Crystal & Symmetry & Case & lab value & Theory & Remark & Result \\
\hline
MnCoSn$_{2}$O$_{6}$ (manganese cobalt tin oxide) & R3 & +3% biaxial strain in the (0001) plane & - & GGA-PBE & not the ground state & average volume per atom 12.3 Å³ per atom \\
Hg$_{2}$Zn$_{3}$S$_{2}$Se$_{3}$ & R3m & - & - & PET-OMat-S (machine-learned potential) & - & lowest Γ-point phonon frequency excluding acoustic modes (imaginary reported as negative) 23.30 cm⁻¹ \\
stannic sulfide (SnS$_{2}$) & - & 2D sheet & - & HSE & - & calculated minimum direct energy gap 2.758 eV \\
orthorhombic nickel monogermanide & - & - & volume 13.40 Å³/atom (diffraction) & LDA & - & average volume per atom 12.7 Å³ per atom \\
fluorite-type chromium(IV) oxide & Fm$\bar{3}$m & - & - & HSEsol & - & calculated E$_{gap}$ 0.94 eV \\
NbMoN$_{2}$ (niobium molybdenum nitride) & P6$_{3}$/mmc & +1.6% uniaxial strain along [0001] & - & MACE-MPA-0 (machine-learned potential) & - & total energy per atom referenced to zero strain 6.311 meV/atom; longitudinal stress in uniaxial tension (+) or compression (−) 12.26 GPa \\
orthorhombic calcium hafnium oxide & Pnma & +0.5% biaxial strain in the (100) plane & - & HSE06@PBE & - & calculated E$_{gap}$ 6.45 eV \\
Fe-Hg-Pb compound Fe$_{4}$HgPb & P$\bar{6}$m2 & - & - & GGA-PBEsol & - & formation energy per atom 0.49 eV atom⁻¹ \\